| Crystal | Symmetry | Case | Method | Remark | Top optical phonon [cm⁻¹] | measured |
|---|---|---|---|---|---|---|
| 4H-SiC | P63mc | +4.5% biaxial strain in the (0001) plane, other dimensions held | DFT (PBEsol) | without LO-TO splitting | 856 | unstrained SiC (3-layer polytype, F-43m): highest zone-centre phonon = 795 cm⁻¹ (Raman) |
| ZnHgTe₂ | R3m | ε_biax = +1% in the (0001) plane | Stillinger-Weber (force field) | without LO-TO splitting | 264 | - |
| CdZnSSe | P3m1 | - | Stillinger-Weber (force field) | without LO-TO splitting | 425 | - |
| Ba₂ZrSnO₆ | Fm-3m | - | rigid-ion Morse (force field) | without LO-TO splitting | 875 | - |